Zn3As2 (P42/nmc) was studied in vdW-DF3-opt2, where its cell parameter a equals 8.369 Å and its c-axis lattice parameter equals 11.779 Å. As measured, it has a = 8.316, c = 11.76 Å (Zn3P2 type).

Within PBE0, half-Heusler TiPtSn (F-43m, cubic) is found to have an atomic volume of 19.5 Å³ per atom. Experiment gives it a volume of 19.48 Å³/atom (diffraction).

iron disilicide (Cmce, orthorhombic) was studied in LAK, where its formation energy equals 0.00 eV atom⁻¹. In the lab, it shows a formation enthalpy of -19.4 kcal/mol (β-lebeauite, 298 K).

K3GdF6 (P21/c) was studied in rev-vdW-DF2, where its spin contribution to the Gd magnetic moment equals 6.78 μ_B.

Within r2SCAN+D3, pyrochlore La2Hf2O7 (Fd-3m) is found to have an atomic volume of 14.1 Å³ per atom.

RbTi2(PO4)3 (R-3c, rhombohedral) was studied in optB88-vdW, where its atomic volume equals 13.3 Å³ per atom. When it is measured, the volume is 12.97 Å³/atom (295 K, diffraction).

Within PBE, alpha-ThSi2-type lanthanum disilicide (I41/amd, tetragonal) is found to have a cell parameter a of 4.337 Å and a c-axis lattice parameter of 13.880 Å. In the lab, it shows a = 4.281, c = 13.75 Å (α-ThSi2 type).

Within BLYP, Ba2GdInTe5 (Cmc21, orthorhombic) is found to have a cell parameter a of 4.686 Å, a length of lattice vector b of 21.254 Å and a c-axis lattice parameter of 14.734 Å. Experiment gives Ba2GdInTe5 (Cmc21) a = 4.501 Å (153 K, X-ray diffraction, on the paper's own axes).